Computed values

## epsilon-SnCu3 (Pmmn, no. 59), (1 0 0) surface, t_film = 4.3 Å
DFT (PBEsol) results
density of states within about 0.2 eV of the Fermi level: 0.491 states/eV per atom

## rhombohedral V2O3, (0001) surface, t_film = 9.5 Å
DFT (PBEsol) results
magnetic moment: 0.54 μB/atom

## wurtzite ZnO (P6_3mc, no. 186), (10-10) surface, t_film = 11.2 Å
HSEsol results
ionization potential: 7.04 eV
measured: ionisation energy = 7.82 eV ((10-10) face)

## Hg3Li (P6_3/mmc, no. 194), (0001) surface, t_film = 4.8 Å
DFT (PBEsol) results
surface energy: 0.50 J/m2

## MoW2S3Se3, nanosheet
DFT (r2SCAN) results
remark: doubtful
electron affinity: 3.81 eV

## CaHfAs2 (R-3m), Zr substituting for Hf, under -0.5% of biaxial strain in the (0001) plane ({111} on the underlying cubic axes), 1 in 7
PET-OMAD-S (machine-learned potential) results
substitution energy: -0.14 eV

## TiHf2CN2 (Imm2, no. 44), (0 1 0) surface, t_film = 11.3 Å
PBE+rVV10L results
work function: 2.81 eV

## W2TaN3 (P-6m2, no. 187), N_i×, vs. pure elements, 24 atoms/cell
DFT (r2SCAN) results
remark: doubtful: it includes the strain energy of another functional's geometry
formation energy: 3.08 eV

## GeBiSbSe4 (R3m, no. 160)
r²SCAN+rVV10 results
remark: doubtful: it includes the strain energy of another functional's geometry
formation energy: -0.28 eV/atom

## chalcopyrite InAgSe2
DFT (PBE) results
volume: 29.0 Å³/atom
measured: volume = 27.27 Å³/atom (diffraction)

## LaPd2Sb2 (P4/nmm), (100) surface, 7.0 Å film
DFT (PBE) results
calculated band gap: 0.00 eV
measured: bulk LaPd2Sb2 (CaBe2Ge2 type, P4/nmm): band gap = 0 eV (a metal, no gap)

## Zr2CN (P4/mmm, no. 123), V_Zr× (next to 6 N), simulation box of 48 atoms
DFT (PBE) results
density of states within about 0.4 eV of the Fermi level: 0.216 states/eV per atom

## Al2In3ScY2N8 (Pm, no. 6)
DFT (PBEsol) results
formation energy: -0.89 eV/atom

## SnHfS3Se (Cm, no. 8), nanosheet, 1 layer thick
DFT (PBE) results
remark: doubtful: it includes the strain energy of another functional's geometry
formation energy: -0.87 eV/atom

## hexagonal close-packed Ir, (10-10) surface, t_film = 11.8 Å
vdW-DF-C09 results
surface energy: 3.44 J/m2

## AlCuTi2 (Pmmm, no. 47), Cu_Al×, simulation box of 32 atoms
DFT (PBE) results
mean outward shift of the defect site's first shell of neighbours: -0.015 Å
largest shift of a host atom: 0.028 Å